Simulation summary

When Mn₃AlC (Pm3̄m) is calculated with r²SCAN, the crystal density is 5.458 g/cm3, the average nearest-neighbour interatomic distance is 2.143 Å, the lattice parameter a is 3.958 Å and the mean distance d_avg of the 2 nearest atoms from the Mn site is 1.979 Å. As measured, it has a = 3.87 Å (cubic, fcc metal sublattice with interstitial C).
When 2H-SiC is calculated with PBEsol, the softest optical mode frequency at q = 0 (negative if unstable) is 252.1 cm-1.
When LaAg₂In (Fm3̄m) (biaxially strained by +0.75% in the (110) plane) is calculated with PBEsol, the density of states N(E) averaged over approximately EF ± 0.2 eV is 0.414 states/eV per atom, the Fermi-surface average of vF is 6.110 10⁵ m/s, the energy difference ΔE with respect to the unstrained lattice is 0.945 meV per atom and the average of the two in-plane principal stresses (tension taken as positive) is 0.843 GPa.
When Ag₅FeO₄ (Aea2) is calculated with PBE+U, the ΔHf is -0.55 eV atom⁻¹.
When ScB₂N₃ (C2/m) is calculated with rVV10, the crystal density is 3.286 g/cm3, the average nearest-neighbour interatomic distance is 1.573 Å, the lattice parameter a is 11.37 Å, the lattice constant b is 2.616 Å, the c lattice constant is 7.918 Å and the lattice angle β of the conventional cell is 111.3 deg.
When TaNbRu2 (P4/mmm) is calculated with rSCAN, the calculated band gap is 0.00 eV.
We ran revPBE on KNbO₃ (Amm2) (starting from the Pm structure) and found that its volume is 13.9 Å3/atom. As measured, it has a volume of 12.94 Å³/atom (diffraction).
When KLiTe (P4/nmm) is calculated with WC (remark: doubtful), the directional harmonic mean hole mass ⟨1/mh*⟩⁻¹ is 0.614 m₀.
We ran PBE on Hf5CN4 (C2/m) (-1.5% uniaxial strain along [010], other dimensions held) and found that its density of states N(E) averaged over approximately EF ± 0.2 eV is 0.274 states/eV per atom, its energy difference ΔE with respect to the unstrained lattice is 4.247 meV per atom and its tension-positive uniaxial stress is -7.632 GPa.
When ordered Ta₀.₅Nb₂.₅CN₂ (C2/m) is calculated with r²SCAN, the density of states N(E) averaged over approximately EF ± 0.4 eV is 0.339 states/eV per atom.
When LiPbI₃ (Pm3̄m) is calculated with PET-OMAD-S (machine-learned potential), the softest optical mode frequency at q = 0 (negative if unstable) is -148.7 cm-1.
We ran r²SCAN on CdHg₅S₆ (P1) and found that its crystal density is 7.359 g/cm3, its average nearest-neighbour interatomic distance is 2.394 Å, its lattice parameter a is 4.150 Å, its lattice constant b is 7.388 Å, its c lattice constant is 10.28 Å and its mean distance d_avg of the 4 nearest atoms from the S site is 2.757 Å.
When ZrMn₄In₈ (I4/mmm) is calculated with PBE, the lattice parameter a is 9.555 Å and the c lattice constant is 5.749 Å.
When TiSiO4 (F-43m) (-0.75% biaxial strain in the (001) plane) is calculated with rigid-ion Morse (force field), the energy difference ΔE with respect to the unstrained lattice is 0.634 meV per atom and the average of the two in-plane principal stresses (tension taken as positive) is -0.680 GPa.
When a 2D sheet of ZnBi₂Te₄ (isotropic in-plane strain of +3.6%) is calculated with LDA, the average electron effective mass is 0.08 m₀.
When Pd₄Bi₃Sb (P6̄m2) is calculated with MACE-MPA-0 (machine-learned potential), the softest optical mode frequency at q = 0 (negative if unstable) is 42.05 cm-1.
When TiNbCo₄ (Pmma) (biaxially strained by +2.4% in the (010) plane) is calculated with PBEsol (remark: doubtful), the net magnetization is 0.32 Bohr magnetons per atom.
When La₂YTi₃O₉ (P4/mmm) is calculated with r²SCAN, the crystal density is 6.068 g/cm3, the average nearest-neighbour interatomic distance is 2.106 Å, the lattice parameter a is 3.910 Å, the c lattice constant is 11.71 Å and the mean distance d_avg of the 6 nearest atoms from the Ti site is 1.954 Å.
We ran AM05 on ordered Sc₀.₅Al₀.₅N (P4/mmm) and found that its calculated minimum direct band gap is 0.589 eV.
When Li₂FeO₃ (C2/m) (biaxially strained by +1% in the (001) plane) is calculated with PBEsol, the net magnetization is 0.33 Bohr magnetons per atom.
When GeSi₂O₆ (C222) is calculated with PBE, the crystal density is 2.784 g/cm3, the average nearest-neighbour interatomic distance is 1.638 Å, the lattice parameter a is 5.169 Å, the lattice constant b is 9.104 Å, the c lattice constant is 5.699 Å and the mean distance d_avg of the 4 nearest atoms from the Ge site is 1.746 Å.
We ran HSE06 on AgAlB₄C₄ (P2/m) and found that its calculated minimum direct band gap is 1.267 eV.
We ran PBEsol on TiSiC₂ (Cm) (Pm ordering, 50% unlike pairs) and found that its crystal density is 3.582 g/cm3 and its average nearest-neighbour interatomic distance is 1.927 Å.
We ran PET-MAD-S 1.6 (machine-learned potential) on wurtzite InSb (P6₃mc) (biaxially strained by -1% in the (101̄0) plane) and found that its volume is 34.6 Å3/atom. When unstrained InSb (F-43m) is measured, the volume is 33.98 Å³/atom (diffraction).